First-principles data

Task: estimate the DFT-PBEsol result for NbN [Fm-3m] (on the lattice of HfN) (remark: doubtful).
Answer: elastic constant C11 450.8 GPa, ν (Hill average) 0.297 and longitudinal wave velocity of the polycrystalline aggregate 6.798 km s⁻¹
When unstrained NbN (Fm-3m) is measured, the C11 is 608 GPa (295 K, neutron scattering) and the Poisson's ratio is 0.26 (sound velocity). When unstrained NbN (hexagonal epsilon-NbN, P63/mmc) is measured, the longitudinal speed of sound is 8.77 km/s (ceramic, 300 K, ultrasonic interferometry).

Q: What does DFT-PBE give for RuWO5 [I4mm, No. 107]?
A: The near-Fermi-level density of states (DOS, window half-width ≈ 0.2 eV) is 0.520 states/eV per atom, the spin polarisation near the Fermi level is -21.93 % and the largest on-site spin moment is 0.747 Bohr magnetons.

Q: What does PBE+D3 give for indium bismuthide [Fm-3m, No. 225]?
A: The computed VBM–CBM gap is 0.00 eV.

Task: estimate the GW (G0W0 from PBE) result for GaAlN2 [P3m1, No. 156] (P3m1-ordered, unlike-pair fraction 33%).
Answer: computed VBM–CBM gap 4.12 eV

Q: What does DFT-PBE give for Cs2AgTaS4 [Fddd, No. 70] (uniaxial strain ε = +3% along [001])?
A: The computed VBM–CBM gap is 2.59 eV.

Q: What does DFT-PBEsol give for In3AlP4 [R3m, No. 160] (remark: without LO-TO splitting)?
A: The top zone-centre optical mode is 429 1/cm.

Q: What does DFT-PBEsol give for Ca2TiPbO6 [P4/mmm, No. 123]?
A: The computed VBM–CBM gap is 0.36 eV.

Task: estimate the rev-vdW-DF2 result for SnCSi2Te8 [P3m1].
Answer: near-Fermi-level density of states (DOS, window half-width ≈ 0.4 eV) 0.780 states/eV per atom

Q: What does DFT-PBE give for SnSi3 [P-4m2, No. 115]?
A: The Debye temperature (elastic) is 426.3 K.

Q: What does DFT-PBE give for Ba2ZrHfO6 [P4/mmm, No. 123]?
A: The a is 4.218 angstrom, the cell parameter along the c axis is 8.439 angstrom, the ρ_calc is 7.082 g/cc and the nearest-neighbor distance averaged over all atoms is 2.278 angstrom.

Task: estimate the PBE+D3 result for CdI2-type tin(IV) selenide.
Answer: V/N 26.5 A^3/atom
Measurements on it find a volume of 25.64 Å³/atom (diffraction).

Q: What does DFT-PBE give for Ta2NbN3 [Imm2, No. 44] ((001) plane strained biaxially by -1.2%)?
A: The computed VBM–CBM gap is 0.00 eV.

Task: estimate the DFT-PBEsol result for BaPbNb2O6 [P4/mmm, No. 123].
Answer: V/N 13.3 A^3/atom

Task: estimate the PET-OMat-S (machine-learned potential) result for Na2FeO4 [Cmcm] (-0.8% biaxial strain in the (001) plane).
Answer: strain energy Es 0.413 meV per atom and ⟨σ∥⟩ (tension positive) -0.576 GPa

Task: estimate the DFT-PBE result for YIn2GaO6 [R3, No. 146] (constrained to the ScIn2GaO6 lattice).
Answer: nearest-neighbor distance averaged over all atoms 2.043 angstrom and average of the 6 shortest interatomic distances from the Y site 2.245 angstrom

Task: estimate the PET-OMat-S (machine-learned potential) result for ZnGa2 [P4/mmm].
Answer: formation enthalpy 0.04 eV atom⁻¹